First-principles data

When Sn4As3 (space group R-3m) is calculated with r2SCAN, the bulk modulus K is 50 GPa.
When a neutral magnesium vacancy in ordered Mg0.75Cd0.25Te (space group P-43m) (under magnesium-rich conditions) is calculated with r²SCAN+rVV10, the formation enthalpy is 4.3 eV.
When TlLa2N (space group Cmcm) is calculated with HSE06, the calculated bandgap energy is 0.0 eV.
We ran r²SCAN+rVV10 on Be2SrN2 (space group I4/mcm) and found that its V/N is 12 A^3/atom. Measurements on it find a volume of 11.93 Å³/atom (diffraction).
We ran r²SCAN+rVV10 on Pb6GeO8 (space group F-43m) and found that its crystal density is 7.80 g/cm^3, its decomposition energy ΔEd (compound minus competing phases) is 26 meV atom⁻¹ and its cohesive energy Ec is 4.42 eV atom⁻¹.
We ran DD-r²SCANH with spin-orbit coupling on SrZr2O5 (space group Pnma) and found that its excess of the smallest direct bandgap over the fundamental bandgap at the DD-r2SCANH level is 0.02 eV.
We ran r²SCAN+rVV10 on a (10-14) slab of La2GeS (space group R-3m) and found that its WF is 3.4 eV.
We ran r2SCAN on a (110) slab of Au4Cu3Pd (space group P4/mmm) and found that its WF is 5.0 eV.
When a (131) slab of CuPd4Sb (space group Cmmm) is calculated with RPA, on RPBE's structures, the adsorption energy ΔE_ads of H at the random-phase approximation (RPA) level is -0.54 eV, the CO adsorption energy E_ads calculated within the random-phase approximation (RPA) is -1.22 eV and the adsorption energy difference (H minus CO) in the random phase approximation is 0.69 eV.
When ThNi2In (space group Pmma) is calculated with r2SCAN, the bulk modulus K is 104 GPa.
When a (10-10) slab of Hf3SiC2 (space group P63/mmc) is calculated with r2SCAN, the r2SCAN-calculated adsorption energy E_ads for CO is -1.82 eV.
We ran RPA, on RPBE's structures on a (11-1) slab of GaRh2Sr2 (space group C2/c) and found that its adsorption energy ΔE_ads of H at the random-phase approximation (RPA) level is -0.94 eV.
When Ga2Fe5Si (space group P4/mmm) is calculated with r2SCAN, the weighted surface energy γ̄ (Wulff shape) is 1.53 J/m^2, the area fraction of the dominant facet family in the Wulff shape is 35 %, the flatness of the Wulff construction is 1, the elongation of the Wulff polyhedron is 1.082, the sphericity Ψ of the equilibrium particle shape is 0.94 and the energy of formation of a 5 nm nanocrystal is 0.117 eV atom⁻¹.
When a (0001) slab of Bi2Sb2Te2S (space group R-3m) is calculated with r²SCAN+D4, the surface energy is 0.2 J/m^2.
We ran r2SCAN on Ti16C8BiAs7 (space group P-6m2) and found that its formation energy is -0.9 eV atom⁻¹.
We ran r²SCAN+rVV10 on a neutral antimony vacancy in Ca2Sb2S5 (space group P21/c) (under antimony-rich conditions) and found that its formation enthalpy is 2.7 eV.
When Y2MgGe2 (space group P4/mbm) is calculated with r2SCAN, the formation energy is -0.9 eV atom⁻¹.
When Ba3CuAu2 (space group Pnma) is calculated with r²SCAN+rVV10, the V/N is 32 A^3/atom.
When Al3Hf4 (space group P6/mmm) is calculated with r2SCAN, the modulus of rigidity is 99 GPa and the Young's modulus is 233 GPa.
When a (10-11) slab of GaSiO3 (space group P-31m) is calculated with r2SCAN, the adsorption energy of NH3 at a cation site is -1.60 eV.
We ran r²SCAN's harmonic phonons, and in part a learned potential's expansion of a structure that it relaxed and DFT didn't on ZrPbO4 (space group Cmmm) and found that its zero-point renormalization of the band gap (r2SCAN phonons) is -336 meV, its Eg(300 K) − Eg(static) with r2SCAN phonons is -394 meV and its temperature coefficient of the bandgap dE_g/dT around 300 K using r2SCAN phonons is -0.415 meV/K.
We ran r2SCAN on Sr8PtSi2O14 (space group C2) and found that its total magnetic moment per atom is 0.0 μB/atom.
When a (100) slab of 9M-IrBaO3 is calculated with r2SCAN, the hydrogen adsorption energy calculated with the r²SCAN functional is -0.925 eV, the r2SCAN-calculated adsorption energy E_ads for CO is -2.44 eV and the r2SCAN adsorption energy of H relative to that of CO is 1.51 eV.
When YSb3Se6 (space group P21/m) is calculated with G₀W₀@r²SCAN (with r²SCAN's spin-orbit coupling added), the calculated minimum direct band gap (G0W0+SOC) is 1.12 eV and the calculated minimum direct gap minus fundamental gap from G0W0 with spin-orbit coupling is 0.05 eV.